Task: estimate the r2SCAN result for MgTiF6 (#12).
Answer: ΔHf -3.8 eV per atom

Q: What does PET-MAD-S 1.6 (machine-learned potential) give for Ga3AlAs3Sb (#160)?
A: The wavenumber of the lowest-lying optical phonon at the Brillouin zone centre (negative if imaginary) is 45.10 1/cm, the directionally averaged lattice thermal conductivity κL at 300 K is 23.35 W/(m·K), the lattice thermal conductivity perpendicular to the c axis at 300 K is 27.45 W/(m·K), the κL along the c axis at 300 K is 15.15 W/(m·K) and the lattice thermal conductivity (κxx + κyy + κzz)/3 at 300 K with one isotope per element is 23.78 W/(m·K).

Task: estimate the MACE-MPA-0 (machine-learned potential) result for Nb2GaAl3 (#166).
Answer: cell volume per atom 16 Å^3/atom

Q: What does r2SCAN give for ThTeF2 (Pmmn)?
A: The wavenumber of the lowest-lying optical phonon at the Brillouin zone centre (negative if imaginary) is 65.52 1/cm.

Task: estimate the PBEsol result for α-NaFeO2-type SrHfN2.
Answer: ΔHf -1.6 eV per atom

Task: estimate the r2SCAN result for HgZn2SSe2 (#8) (remark: without LO-TO splitting).
Answer: maximum zone-center phonon frequency (no LO-TO splitting) 298 1/cm

Task: estimate the HSE06+D3(BJ) result for HRhTe2 (#31).
Answer: electronic DOS in a window of about ±0.2 eV centered on the Fermi energy 0.078 states/eV per atom, GH 30.99 GPa, Hill Young's modulus EH 73.59 GPa and Poisson's ratio (Voigt–Reuss–Hill average) 0.187

Task: estimate the MACE-MPA-0 (machine-learned potential) result for Sr2EuCaMg2 (#139) (remark: not the ground state).
Answer: incompressibility 16 GPa

Task: estimate the PET-MAD-S 1.6 (machine-learned potential) result for Nb6AlIn2C3 (#8).
Answer: cell volume per atom 15 Å^3/atom

Task: estimate the LDA result for Li4SrSb2 (#166).
Answer: hole effective mass mh* harmonically averaged over directions 0.287 m₀

Task: estimate the GW (G0W0@r2SCAN) result for BeZnCd4Se6 (#8).
Answer: calculated band gap 2.2 eV

Q: What does r2SCAN give for SrAgIn (Imm2) (-2.25% biaxial strain in the (001) plane) (remark: without LO-TO splitting)?
A: The maximum zone-center phonon frequency (no LO-TO splitting) is 142 1/cm.

Q: What does HSE06 give for Sr3BeN2O (#123)?
A: The calculated band gap is 2.0 eV.

Q: What does PBEsol give for BaCa2Zn3O3S3 (#146)?
A: The ΔHf is -1.9 eV per atom.

Task: estimate the HSE06 result for Pb3Sn2SeTe4 (#107) (at a pressure of 1.5 GPa).
Answer: calculated band gap 0.3 eV

Q: What does vdW-DF-C09 give for Cd4S2SeTe (Amm2)?
A: The cell volume per atom is 28 Å^3/atom.

Q: What does vdW-DF-cx give for Cs2TlIrCl6 (Fm-3m)?
A: The ΔHf is -1.6 eV per atom.

Q: What does PBEsol give for MnGaGe (#129) (+2.25% shear, axes [110] and [001])?
A: The wavenumber of the lowest-lying optical phonon at the Brillouin zone centre (negative if imaginary) is 100.1 1/cm.

Q: What does r2SCAN give for B2AsP (#156) (superlattice with a 3 + 3 repeat)?
A: The directionally averaged lattice thermal conductivity κL at 300 K is 298.5 W/(m·K), the lattice thermal conductivity perpendicular to the c axis at 300 K is 397.6 W/(m·K), the κL along the c axis at 300 K is 100.2 W/(m·K) and the lattice thermal conductivity (κxx + κyy + κzz)/3 at 300 K with one isotope per element is 322.2 W/(m·K).

Experiment gives unstrained Ni2B (I4/mcm) a band gap of 0 eV (metallic, no gap).
Task: estimate the v2-sregTM result for Ni2B (I4/mcm) (-2% biaxial strain in the (001) plane).
Answer: calculated band gap 0.0 eV

In experiments on GeSe (Pnma), the band gap is 1.2 eV (optical).
Task: estimate the r2SCANh result for GeSe (P3m1).
Answer: calculated band gap 0.7 eV

Task: estimate the HSE06 result for Hf2NbSb (#123).
Answer: calculated band gap 0.0 eV

Task: estimate the PET-OMat-S (machine-learned potential) result for MnPd2In (#225) (at a pressure of 5 GPa) (remark: without LO-TO splitting).
Answer: maximum zone-center phonon frequency (no LO-TO splitting) 190 1/cm

Q: What does PBEsol give for Ti2C (#58) (in the unit cell of Sc2C)?
A: The electronic DOS in a window of about ±0.2 eV centered on the Fermi energy is 0.892 states/eV per atom, the direction-averaged Drude plasma frequency is 3.231 eV and the directionally averaged resistivity–mean free path product is 12.83 10⁻¹⁶ Ω m².